Simulation summary

Compound  Symmetry  Case  Theory  Remark  Result  measured
MgBi<sub>2</sub>O<sub>6</sub>  C2/m, monoclinic  -  rMS-RPBEl  -  cell volume per atom 14 Å3/atom  -
B20 CoSi  -  +3% axial strain in the [111] direction  r2SCAN  without LO-TO splitting  highest phonon wavenumber at q = 0 (without LO–TO splitting) 438 cm^-1  unstrained CoSi (B20 cubic, P213): highest zone-centre phonon = 423.4 cm⁻¹ (single crystal, 40 K, inelastic neutron scattering)
InAl<sub>2</sub>Te<sub>3</sub>  C2/m, monoclinic  -  HSE06+D3(BJ)  -  lowest zone-center optical phonon frequency (negative if imaginary) 38.75 cm^-1  -
NiAs-type SnCu  P63/mmc  -  TM  -  cell volume per atom 18 Å3/atom  volume = 19.33 Å³/atom (diffraction)
Cs<sub>2</sub>NaAlBr<sub>3</sub>F<sub>3</sub>  Fmm2, orthorhombic  -  PBEsol  -  CBM effective mass 0.42 m_e  -
Ir<sub>3</sub>Cu  P4/mmm, tetragonal  -  PBEsol  -  N(E) within ~0.2 eV of E<sub>F</sub> 0.718 states/eV per atom; average Fermi velocity 5.248 10⁵ m/s; Hill-averaged shear modulus G<sub>H</sub> 168.2 GPa; E<sub>Hill</sub> 427.1 GPa; second-order elastic constant C<sub>11</sub> 602.6 GPa; second-order elastic constant C<sub>12</sub> 150.5 GPa  -
LaTaSi<sub>3</sub>  P6<sub>3</sub>/mmc, hexagonal  -  HSE06  doubtful: it includes the strain energy of another functional's geometry  ΔE<sub>f</sub> -0.7 eV/atom  -
TaRh  P4/mmm  -  BEEF-vdW  -  second-order elastic constant C<sub>13</sub> 171.8 GPa; second-order elastic constant C<sub>33</sub> 375.1 GPa; second-order elastic constant C<sub>44</sub> 111.2 GPa; isotropic Poisson ratio (VRH) 0.338; polycrystalline longitudinal sound velocity 4.855 km s⁻¹; polycrystalline transverse sound velocity 2.404 km s⁻¹  -
NaMoGa<sub>2</sub>F<sub>6</sub>  Fm-3m, cubic  -  HISS  -  cell volume per atom 15 Å3/atom  -
BaPdS<sub>2</sub>O<sub>6</sub>  C2/c, monoclinic  at the lattice parameters of BaPdSe<sub>2</sub>O<sub>6</sub>  PBEsol  -  static dielectric constant ε<sub>0</sub> 9  -
InPS<sub>3</sub>  C2/m, monoclinic  -  rVV10  -  ΔE<sub>f</sub> -0.3 eV/atom  -
Ba<sub>2</sub>H<sub>3</sub>Cl  P-3m1, trigonal  -  LDA  -  static dielectric constant ε<sub>0</sub> 11  -
ordered BaSe<sub>0.8</sub>Te<sub>0.2</sub>  Immm, orthorhombic  -  HSE06  -  ΔE<sub>f</sub> -2.2 eV/atom  -
Na<sub>2</sub>SrGeBr<sub>6</sub>  R3, rhombohedral  -  HSE06  without LO-TO splitting  highest phonon wavenumber at q = 0 (without LO–TO splitting) 164 cm^-1  -
KGaO<sub>2</sub>  I-42d, tetragonal  -  mBEEF  -  hole effective mass m<sub>h</sub>* harmonically averaged over directions 2.703 m_e  -
cinnabar (HgS)  P3221  +0.8% biaxial strain in the (11-20) plane  HSE06+D3(BJ)  without LO-TO splitting  highest phonon wavenumber at q = 0 (without LO–TO splitting) 351 cm^-1  unstrained HgS (P3121): highest zone-centre phonon = 342 cm⁻¹ (Raman and infrared spectroscopy)